Calculations on HfAu2 (I4/mmm, no. 139) with vdW-DF-cx yield a volume of 18.0 Å3/atom. When HoPO4 (I41/amd) is measured, the volume is 11.86 Å³/atom (diffraction). With vdW-DF-cx, we obtain for holmium(III) phosphate (I41/amd, no. 141) a volume of 11.8 Å3/atom. In experiments on Ba3V4O13 (C2/c), the volume is 16.68 Å³/atom (diffraction). With RPBE, we obtain for Ba3V4O13 (C2/c, no. 15) (remark: it relaxed far from the starting structure) a volume of 18.7 Å3/atom. Experiment gives KEuGeS4 (P21) a volume of 25.33 Å³/atom (167 K, diffraction). With optB86b-vdW, we obtain for KEuGeS4 (P21, no. 4) a volume of 25.2 Å3/atom. Experimentally, Tb (P63/mmc) has a volume of 31.97 Å³/atom (diffraction). With PBE+D3, we obtain for hcp elemental terbium (P63/mmc, no. 194) a volume of 30.9 Å3/atom. In experiments on KY(TeO3)2 (Pnma), the volume is 17.39 Å³/atom (298 K, diffraction). Calculations on KY(TeO3)2 (Pnma, no. 62) with LAK yield a volume of 18.0 Å3/atom. Calculations on EuIrGe3 (I4mm, no. 107) with PBE0 yield a volume of 19.8 Å3/atom. As measured, Sr4V2O4(Se2O5)(SeO3)4 (Fdd2) has a volume of 14.90 Å³/atom (296 K, diffraction). With GGA-PBE, we obtain for Sr4V2O4(Se2O5)(SeO3)4 (Fdd2, no. 43) a volume of 16.1 Å3/atom.